DFT results

Hf4N (Cmmm, orthorhombic)
functional: MACE-MPA-0 (machine-learned potential)
V/N: 18.6 Å3/atom

Cu5NiPt2 (I4/mmm, tetragonal), -1% isotropic strain within the (100) plane
functional: HSEsol
remark: doubtful: the average over energy may be far from the value at the Fermi level itself, and can even change the other way
DOS within ~0.2 eV of EF: 0.346 states/eV per atom

rocksalt gallium telluride
functional: GGA-PBEsol
remark: without LO-TO splitting
ω_max(Γ): 94 1/cm
lab value: GaTe (monoclinic layered, C2/m): highest zone-centre phonon = 280 cm⁻¹ (300 K, Raman spectroscopy)

Ga2Ni3Y (Cmmm, orthorhombic)
functional: HSE
DOS within ~0.2 eV of EF: 0.558 states/eV per atom

S3Se3Sn2Ti (P3m1, trigonal)
functional: PET-OMAD-S+D3(BJ) (machine-learned potential)
lowest Γ-point phonon frequency excluding acoustic modes (imaginary reported as negative): 28.77 1/cm

LaLiAuAg (R3m)
functional: GGA-PBEsol
lowest Γ-point phonon frequency excluding acoustic modes (imaginary reported as negative): 60.48 1/cm
ab-plane electron-phonon resistivity at 300 K: 127.3 μΩ·cm
phonon-limited resistivity along the c axis at 300 K: 212.2 μΩ·cm
electron-phonon coupling constant λ: 1.030
300 K electron mean free path: 1.531 nm

Ba3OTe2 (P-3m1, trigonal)
functional: MS0
V/N: 35.1 Å3/atom

nickel germanide (Pmmn, orthorhombic)
functional: HSE
remark: without LO-TO splitting
ω_max(Γ): 251 1/cm